Computed values

| Compound | Symmetry | Case | experiment | Theory | Remark | Result |
|---|---|---|---|---|---|---|
| NdAlH6 | R-3m, rhombohedral | - | a = 6.385, c = 6.174 Å (powder, diffraction refinement) | PBEsol | not the ground state | unit-cell parameter a 6.258 Å; lattice constant c 6.068 Å; mass per unit volume 4.291 g/cm³; average nearest-neighbor distance ⟨dNN⟩ 1.802 Å |
| Hf3Se4Te2 | C2/m | - | - | r²SCAN+D3(BJ) | - | unit-cell parameter a 14.70 Å; cell parameter along the b axis 3.823 Å; lattice constant c 9.141 Å; mass per unit volume 7.479 g/cm³; average nearest-neighbor distance ⟨dNN⟩ 2.708 Å; lattice parameter β (conventional cell) 106.9 deg |
| Hg2Ge2PAs3 | P1 | C2 order with 50% unlike pairs | - | r2SCAN | - | unit-cell parameter a 5.906 Å; cell parameter along the b axis 5.935 Å; lattice constant c 6.984 Å; mass per unit volume 6.758 g/cm³; average nearest-neighbor distance ⟨dNN⟩ 2.438 Å |
| MoIr3 | P63/mmc, hexagonal | -1.5% uniaxial strain along [1-100] | unstrained MoIr3 (P63/mmc): a = 5.487, c = 4.385 Å (polycrystal, X-ray powder diffraction) | r2SCAN | - | unit-cell parameter a 5.456 Å; lattice constant c 4.410 Å; mass per unit volume 19.46 g/cm³; average nearest-neighbor distance ⟨dNN⟩ 2.708 Å; shortest center-to-vertex distance in the Ir coordination polyhedron 2.707 Å; d_max from Ir to its first coordination shell 2.771 Å |